First-principles data

Experiment gives C (R-3m) a volume of 8.74 Å³/atom (diffraction). According to r²SCAN+rVV10, rhombohedral graphite (C) in R-3m has a volume per atom of 8.7 A^3/atom.

According to PBEsol, Ca3Ag2Al in Cmmm has a volume per atom of 24.4 A^3/atom.

At the HSE06 level, Hg2PtCu3 in P-3m1 shows a volume per atom of 15.3 A^3/atom.

According to r²SCAN+rVV10, ordered MoS1.5Se0.5 in Pm has a volume per atom of 19.1 A^3/atom.

At the PBEsol level, ordered Ga0.5Al0.5N in P4/mmm (uniaxial [100] strain of -3%) shows a volume per atom of 8.7 A^3/atom.

According to BEEF-vdW, ordered W0.375Mo0.625 in Fmmm has a volume per atom of 16.0 A^3/atom.

At the HSE06+D3(BJ) level, TiPtSSe3 in Pm shows a volume per atom of 19.4 A^3/atom.

According to PBEsol, BaCu2InS4 in I222 has a volume per atom of 21.4 A^3/atom.

At the optB86b-vdW level, Hg2BC2 in I4/mmm shows a volume per atom of 14.1 A^3/atom.

At the PBEsol level, L21 MnCo2Al shows a volume per atom of 11.1 A^3/atom.

At the MACE-MPA-0 (machine-learned potential) level, MnGaGe in P4/nmm (uniaxial [100] strain of -0.8%) shows a volume per atom of 14.9 A^3/atom.

According to HSE06, TiMoGe2Si2 in Amm2 (+1% uniaxial strain along [001]) has a volume per atom of 14.5 A^3/atom.

According to PBEsol, TaMn4Ru in F-43m (biaxial ε_∥ = -1%, (111) plane) has a volume per atom of 11.9 A^3/atom.

According to BLYP, ordered Au3Ta0.5Nb0.5S4 in P-4m2 has a volume per atom of 29.8 A^3/atom.

At the r2SCAN level, ordered Cd0.25Mg0.75S in R3m (P = 0.5 GPa) shows a volume per atom of 23.2 A^3/atom.

At the TM level, CaMg3Se4 in Cm (P = 3 GPa) shows a volume per atom of 24.5 A^3/atom.